Crystal, Space group, System, measured, Method, Remark, Result
MnPt5Au2, I4/mmm, -, -, DFT-r2SCAN, -, net magnetic moment μ 0.70 μB per atom
BIr3Mg, R-3m, -, -, DFT-r2SCAN, -, "resistivity × MFP, worst axis 13.7 ×10⁻¹⁶ Ω m²"
CuMgO6Pt2, Cmmm, -, -, DFT-r2SCAN, -, electron DOS effective mass 5.3 mₑ; effective density of states at the conduction band edge at 300 K 3.1e+20 per cm³; energy separation to the next conduction band of the same spin 0.08 eV; mh 2.5 mₑ; hole density-of-states effective mass 2.5 mₑ; Nv at 300 K 9.7e+19 per cm³
InPt2Pu2, P4/mbm, -, -, DFT-r2SCAN, "metallic, and in good metals electrons carry most of the heat", bulk modulus divided by modulus of rigidity 2.80; speed of sound (longitudinal) 3.20 km s⁻¹; transverse speed of sound 1.57 km s⁻¹; average sound speed v_avg 1.77 km s⁻¹; characteristic Debye temperature Θ 186 K; κ_min 0.44 W m⁻¹ K⁻¹
Fe2Pd8Sb, C2/m, 121Sb Mössbauer spectroscopy, -, DFT-r2SCAN, -, Sb isomer shift relative to InSb 1.34 mm/s; Sb Mössbauer quadrupole coupling constant e²qQ 4.12 mm/s; Vzz at the Sb nucleus -9.40 ×10²¹ V/m²; Sb quadrupolar asymmetry parameter ηQ 0.19
Ir2Sn3Ti3, P-62m, -, -, DFT-r2SCAN, -, "resistivity × MFP, worst axis 21.8 ×10⁻¹⁶ Ω m²; current spin polarization 1 %"
monoclinic lutetium sesquioxide, -, -, Lu2O3 (I213): volume = 14.02 Å³/atom (diffraction), DFT-r2SCAN, -, volume per atom 12.8 Å^3/atom
BiB4O6(OH)3, P-1, -, -, r2SCAN+rVV10, -, C24 -0.7 GPa; C25 -15.5 GPa; C26 -17.5 GPa; C34 -1.2 GPa; C35 -24.2 GPa; C36 -16.0 GPa
Au2NSr4, I4/mmm, -, -, DFT-r2SCAN, -, G 18.6 GPa; modulus of elasticity in tension 48.2 GPa; Poisson's ratio ν 0.30; mass per unit volume 6.11 g/cm^3; B 39.9 GPa; universal anisotropic index 0.44
Fr4HfS4, I-42m, -, -, r2SCAN+rVV10, -, Vzz at the S nucleus -0.21 ×10²¹ V/m²; S quadrupolar asymmetry parameter ηQ 0.25; absolute value of the nuclear quadrupole coupling constant of sulfur 0.360 MHz; position of the highest-frequency peak in the sulfur NQR spectrum 0.182 MHz
In2LaMg2Zn2, R-3m, -, -, DFT-r2SCAN, -, "ħω_p (intraband, unscreened) 3.86 eV; lowest of the three principal unscreened plasma energies 2.92 eV; lowest plasmon energy 11.98 eV; opaque-surface solar absorptance α_sol 43 %; VLT (10 nm film) 17 %; width of the photon-energy range with hyperbolic dispersion 0.00 eV"
La2Sb2TeS, P4mm, -, -, r2SCAN+rVV10, -, number of electrons in occupied 5d states per La atom 2.0; number of electrons in occupied 4f states per La atom 0.2; normalized first moment of the occupied La 4f projected density of states about EF -1.68 eV; number of electrons in occupied 5s states per Sb atom 1.7; normalized first moment of the occupied Sb 5s projected density of states about EF -9.09 eV; number of electrons in occupied 5p states per Sb atom 3.3
Tl2HfSnS5, Cmc21, -, -, r2SCAN+rVV10, -, average atomic basin volume of thallium from Bader analysis 28.9 Å³; average atomic basin volume of hafnium from Bader analysis 13.0 Å³; average atomic basin volume of tin from Bader analysis 18.0 Å³; average atomic basin volume of sulfur from Bader analysis 29.0 Å³
Rb3Pb2PuS6, C2/m, -, -, r2SCAN+rVV10, -, electron DOS effective mass 17 mₑ; effective density of states at the conduction band edge at 300 K 1.7e+21 per cm³; energy separation to the next conduction band of the same spin 0.09 eV; mh 1.2 mₑ; hole density-of-states effective mass 2.6 mₑ; Nv at 300 K 1.1e+20 per cm³
Ba2GaScTe5, Cmc21, -, -, DFT-HSE06, -, computed direct band gap 1.19 eV; computed band gap with SOC 0.92 eV; computed minimum direct band gap with spin-orbit coupling 0.92 eV
CaCdF6Na2, P21/c, -, -, DFT-r2SCAN, -, computed bandgap energy 5.59 eV
Ca3Mg2Pt3, P63/mcm, -, -, DFT-r2SCAN, -, number of electrons in occupied 5d states per Pt atom 9.5; normalized first moment of the occupied Pt 5d projected density of states about EF -2.86 eV
C12H16AgBF4N4O2, P-4, -, -, DFT-HSE06, -, computed bandgap energy 6.60 eV
demicheleite-(Cl) (bismuth thiochloride), -, -, -, r2SCAN+rVV10 shifted to the HSE06 gap, -, computed onset–gap separation (E_onset − E_gap) 0.40 eV; direct-transition absorption onset at α = 10 × 10⁴ cm⁻¹ 3.62 eV; absorption coefficient at 589 nm from direct transitions 0.00 per μm; ideal PCE at 0.5 μm absorber thickness (direct transitions only) 5.2 %
CCuHf3, Cmcm, -, -, DFT-r2SCAN, -, C11 307 GPa; C12 110 GPa; C13 86.1 GPa; C22 230 GPa; C23 94.8 GPa; C33 312 GPa
SrZn3Ge2, C2/m, -, -, DFT-r2SCAN, -, nearest-neighbour bond length d(Zn–Ge) 2.49 Å; nearest-neighbour bond length d(Sr–Ge) 3.23 Å
CIrLa, P42/mmc, -, -, DFT-r2SCAN, -, "abs. cross section per particle volume (small sphere in water, 400–700 nm) 21 μm²/μm³; abs. cross section per particle volume (small sphere in water, 700–1350 nm) 6.2 μm²/μm³"
GaMnSi, I4/mmm, -, -, DFT-r2SCAN, -, reflectivity at 450 nm 43 %; reflectivity at 550 nm 42 %; reflectivity at 633 nm 37 %; reflectivity at 650 nm 37 %
AuCs6F2H3, C2/m, -, -, r2SCAN+rVV10, -, electron DOS effective mass 1.1 mₑ; effective density of states at the conduction band edge at 300 K 2.9e+19 per cm³; splitting between the lowest and second-lowest conduction bands 0.61 eV; mh 1.1 mₑ; hole density-of-states effective mass 1.8 mₑ; Nv at 300 K 6e+19 per cm³
C14H12Cl2F3NO5, P1, -, -, r2SCAN+rVV10, -, average atomic basin volume of carbon from Bader analysis 7.8 Å³; average atomic basin volume of hydrogen from Bader analysis 6.0 Å³; average atomic basin volume of oxygen from Bader analysis 15.2 Å³; average atomic basin volume of nitrogen from Bader analysis 13.2 Å³; average atomic basin volume of chlorine from Bader analysis 29.7 Å³; average atomic basin volume of fluorine from Bader analysis 15.7 Å³
Er6Zn23, Fm-3m, -, -, DFT-r2SCAN, 4f levels left out, computed bandgap energy 0.00 eV
La9AlSn2, P4/mmm, -, -, DFT-r2SCAN, -, net magnetic moment μ 0.14 μB per atom
Ca2In3Ge2, Cmmm, -, -, DFT-r2SCAN, -, real part ε1 of the complex permittivity for 633 nm light -13; imaginary part of the dielectric constant at a wavelength of 633 nm 21
F10LiPu4, P-1, -, -, DFT-HSE06, -, computed bandgap energy 0.00 eV
RhSb2Y, P4/nmm, 121Sb Mössbauer spectroscopy, -, DFT-r2SCAN, -, average isomer shift relative to InSb 0.02 mm/s
MnMoO6Te, P21212, -, -, r2SCAN+U+rVV10, -, C44 17.7 GPa; C55 23.8 GPa; C66 48.1 GPa
Sr4SbPBr2, P2/m, -, -, r2SCAN+rVV10, -, b-axis electron effective mass 0.35 mₑ; effective mass of electrons at an angle of 3° to [101] 0.43 mₑ; conduction-band effective mass along the [10−1] axis 0.60 mₑ